- MoZrHf2N4 (P3m1, #156), +2% biaxial strain in (0001), no Poisson relaxation: r2SCAN+rVV10 average DOS within approximately ±0.2 eV of the Fermi level 0.351 states/eV per atom
- Ga2InScO6 (Cm, #8): MACE-MPA-0 (machine-learned potential) B_0 119 GPa
- Ru2YSi2 (I4/mmm, #139), under 4 GPa: PBEsol minimum optical phonon frequency ω_min at the Γ point (imaginary modes negative) 150.0 cm-1
- Si3H, atomically thin sheet, under an in-plane biaxial strain of -2%: HSE06 conduction band minimum below the vacuum level 3.3 eV
- InNiLi2 (F-43m, #216), under biaxial strain of +1.2% in the (111) plane: SevenNet-0 (machine-learned potential) average volume per atom 15 Å^3/atom
- AlGa3Sb3As (Amm2, #38): PBE formation enthalpy -0.2 eV per atom
- Sn2Ge2SeTe3 (Pm, #6), [100] axis strained uniaxially by -0.75%: HSE06@PBE calculated direct gap E_g,dir 0.712 eV
- LaIrSi3 (I4mm): PBEsol formation enthalpy -0.9 eV per atom
- rock-salt VH (Fm-3m, #225): PBE density 5.622 g/cm^3, nearest-neighbor distance averaged over all atoms 1.972 Å, cell length a 3.945 Å, average distance from the V site to its 6 nearest neighbors 1.972 Å; vs expt.: VH (phase not stated): density 5.4 g/cm³
- Pd2GeSi (P4/mmm, #123), same cell size and shape as Ni2GeSi: WC average DOS within approximately ±0.2 eV of the Fermi level 0.387 states/eV per atom, average Fermi velocity 7.216 10⁵ m/s
- HfSiO4 (P-3m1): PBEsol average volume per atom 22 Å^3/atom; vs expt.: HfSiO4 (I41/amd): volume 10.73 Å³/atom (diffraction)
- GaCsS2-mC16 (C2/c, #15): PBE+D4 average volume per atom 31 Å^3/atom; vs expt.: volume 30.83 Å³/atom (diffraction)
- rhombohedral double perovskite TaBiBa2O6, under biaxial strain of -2% in the (0001) plane: PBEsol hole effective mass (harmonic mean over directions) 0.398 mₑ
- GeSe2, atomically thin sheet, under an in-plane biaxial strain of +3.2%: PBE conduction band minimum below the vacuum level 5.8 eV
- TiVI6 (P-31m), +0.5% uniaxial strain along [0001]: r2SCAN+rVV10 net spin moment 0.4 μ_B/atom
- SrC2N2Se2 (C2/c): PBEsol formation enthalpy -0.3 eV per atom
- AlInPSb (R3m, #160), under biaxial strain of +1.5% in the (0001) plane: SevenNet-0 (machine-learned potential) average volume per atom 28 Å^3/atom
- SiWO5 (Pm, #6): SCAN calculated bandgap energy 2.8 eV
- ε-InSe, under biaxial strain of +3% in the (0001) plane: PBE+D3(BJ) minimum optical phonon frequency ω_min at the Γ point (imaginary modes negative) 21.72 cm-1
- WSTe (R3m, #160), same cell size and shape as ReSTe: revPBE calculated bandgap energy 0.7 eV
- Ge2SSe (P2_1/m, #11): rVV10 average volume per atom 24 Å^3/atom
- AlIn3P2As2 (Pm, #6): PBEsol density 4.771 g/cm^3, nearest-neighbor distance averaged over all atoms 2.502 Å, cell length a 7.186 Å, lattice parameter b 4.154 Å, c 7.209 Å, angle between the a and c axes of the conventional cell 109.4 degrees
- Ta2PbBa3O9 (P-3m1, #164): LDA (remark: doubtful: it includes the strain energy of another functional's geometry) formation enthalpy -3.0 eV per atom
- Ge2Si2C (R3m, #160), under biaxial strain of -2% in the (0001) plane: MACE-MPA-0 (machine-learned potential) average volume per atom 17 Å^3/atom
- CdHgSTe (P3m1, #156), [11-20] axis strained uniaxially by +0.75%: Stillinger-Weber (force field) minimum optical phonon frequency ω_min at the Γ point (imaginary modes negative) 59.91 cm-1
- ZnMgI4 (P2/m, #10): MACE-MPA-0+D3(BJ) (machine-learned potential) minimum optical phonon frequency ω_min at the Γ point (imaginary modes negative) 43.43 cm-1
- AlGaN2 (R-3m, #166): PBEsol minimum optical phonon frequency ω_min at the Γ point (imaginary modes negative) 197.1 cm-1
- Cu (Fm-3m): PBEsol average volume per atom 11 Å^3/atom; vs expt.: volume 11.49 Å³/atom (180 K, diffraction)
- GaScLa2O6 (P4/mmm, #123): r2SCAN (remark: doubtful) hole effective mass (harmonic mean over directions) 0.812 mₑ
- rock-salt CuO: SevenNet-0 (machine-learned potential) largest normal-mode wavenumber at the simulation cell's Brillouin-zone center 306.3 cm-1
- K3SbO3 (I-43m, #217): SevenNet-l3i5 (machine-learned potential) (remark: without LO-TO splitting) highest optical phonon frequency at Γ 615 cm-1
- FeNi3B3 (Cc), -0.8% biaxial strain in the (001) plane: SevenNet-l3i5 (machine-learned potential) average volume per atom 9 Å^3/atom